First-principles data

NaLiRaSnSe4 in I-4 by M06-2X → theoretical E_gap 5.2 eV
C10H8I2N2Pt in C2/c by HISS+SOC (remark: doubtful) → electron effective mass 2.59 m0
C7H4Br2Se in P2_1/m by RS-DDH → theoretical E_gap 2.2 eV
HfZrMo4O16 in Pm by PBEsol → volume 18 A^3/atom
Ba2CoZnO2S2 in P3m1, +3.6% (0001) biaxial strain by LAK → magnetic moment per atom 0.4 Bohr magnetons per atom
AuIn3Bi3 in I4mm by r2SCAN → theoretical E_gap 0.0 eV
Au3Cu in Pmmn by r2SCAN → volume 16 A^3/atom; vs expt.: Au3Cu (Pm-3m): volume = 17.07 Å³/atom (diffraction)
ordered PbSe0.6Te0.4 in C2/m, under 1.5 GPa by r2SCAN → theoretical smallest valence-to-conduction band gap at the same k-point 0.759 eV